trigonal BiO6SbSr in #149 by r2SCAN -> mean atomic volume 15.3 Å³ per atom
trigonal Cu2Hf3Ir3Sb3Sc2Sn2 in #156 by r2SCAN -> formation enthalpy -0.83 eV/atom
pyrochlore Ge2O7Sc2, ion: Cu, by: interstitial, directions: 1 by a search for hops corrected in HSE06 (with a learned potential, which alone relaxed some or all structures) -> copper interstitial migration energy along the most favorable pathway (HSE06) 1.92 eV
rhombohedral B2F12Hg3 in #148 by HSE06+D3 -> mean atomic volume 13.7 Å³ per atom
VCoNi2 in Cmcm, (001) surface by r2SCAN -> workfunction 5.03 eV
monoclinic As2Co2O5 in #5 by r2SCAN+U -> bulk modulus B0 12 GPa
tetragonal AsCoNdO in #129 by r2SCAN -> mass per unit volume 7.38 g/cm3, E_hull (compound itself excluded from the hull) -36 meV atom⁻¹, total DOS at the Fermi energy 0.23 per eV per atom
trigonal Mg3SSe2Te3Zn3 in #156 by HSE06 -> formation enthalpy -1.02 eV/atom
monoclinic P2S6Zn2 in #15 by r2SCAN+rVV10 -> theoretical band gap 3.01 eV; vs observed: P2S6Zn2 (C2/m): band gap 3.5 eV
trigonal N16WZr15 in #164 by r2SCAN -> maximum local moment m_max 0.69 Bohr magnetons, saturation magnetisation μ_0M_s 0.05 T, magnitude of the spin polarization at the Fermi level 33 %, ferromagnetic stabilization energy relative to the lowest competing magnetic order 6 meV per magnetic atom
monoclinic ClO5YZr2 in #14 by PBEsol -> modulus of rigidity 50 GPa, elastic modulus (E) 123 GPa
trigonal O6RbScZr2 in #162 by r2SCAN -> mean atomic volume 18.4 Å³ per atom
triclinic O20Sr5Ta6 in #2 by r2SCAN+rVV10 -> bulk modulus B0 136 GPa
alpha-cristobalite GeO2 by the study of doping limits (r2SCAN, against HSE06's band edges) -> n-type Fermi-level pinning position below the conduction band edge -0.29 eV
trigonal Ag2AsRbS4 in #152 by r2SCAN+rVV10 -> magnetic moment per atom 0.00 μ_B/atom
monoclinic B2Ni3Zn in #12 by r2SCAN -> bulk modulus B0 216 GPa
tetragonal Al2Au2InSn in #115 by r2SCAN -> theoretical band gap 0.00 eV
rhombohedral As3Ge2KO12 in #148 by PBEsol -> mean atomic volume 12.8 Å³ per atom
YAlO3 in Pbcm by r2SCANh -> theoretical smallest valence-to-conduction band separation at the same k-point 6.83 eV, mass per unit volume 5.41 g/cm3, E_hull (compound itself excluded from the hull) 17 meV atom⁻¹; vs observed: YAlO3 (perovskite, Pnma): density 5.37 g/cm³ (single crystal)
tetragonal Al9Ba4 in #139 by r2SCAN -> formation enthalpy -0.01 eV/atom
NaCa6O6(O2) in P4/nmm by r2SCAN+U -> mass per unit volume 3.23 g/cm3, E_hull (compound itself excluded from the hull) 26 meV atom⁻¹, total DOS at the Fermi energy 0.07 per eV per atom
orthorhombic Al4BiSb3 in #31 by r2SCAN+rVV10 -> mean atomic volume 29.8 Å³ per atom
monoclinic Au4HfPd2Zr in #13 by r2SCAN -> mass per unit volume 15.20 g/cm3, E_hull (compound itself excluded from the hull) -1 meV atom⁻¹, E_coh 4.90 eV/atom, total DOS at the Fermi energy 0.41 per eV per atom
orthorhombic CuMgS3Y in #62 by HSE06 -> theoretical smallest valence-to-conduction band separation at the same k-point 2.19 eV